orthorhombic RhAsS in Pca21 by r2SCAN -> volume per atom 16 A^3/atom
hexagonal Sr2PtZnGe2 in P-6m2 by r2SCAN+rVV10 -> volume per atom 24 A^3/atom
LaPt3Si in P4mm by r2SCAN -> volume per atom 19 A^3/atom
hexagonal Hg3ZnS2Cl4 in P63mc by r2SCAN -> volume per atom 26 A^3/atom
cubic Tb2RuPt in Fm-3m by r2SCAN -> volume per atom 20 A^3/atom
cubic ordered PbBr0.5Cl1.5 in Pn-3m by r2SCAN+rVV10 -> volume per atom 29 A^3/atom
AgCuHgI2Br2 in C2 by r2SCAN+rVV10 -> volume per atom 31 A^3/atom
tetragonal Y2BiO2 in I4/mmm by r2SCAN -> volume per atom 20 A^3/atom
rhombohedral CaIn2As2 in R-3m by rev-vdW-DF2 -> volume per atom 27 A^3/atom
alpha-quartz beryllium fluoride in P3121 by r2SCAN -> volume per atom 11 A^3/atom; vs measured: volume 11.21 Å³/atom (100 K, diffraction)
tetragonal InPS4 in I-4 by HSE06 -> volume per atom 25 A^3/atom; vs measured: volume 23.87 Å³/atom (diffraction)
monoclinic Bi3Se2S2Cl in C2/m by r2SCAN+D4 -> volume per atom 27 A^3/atom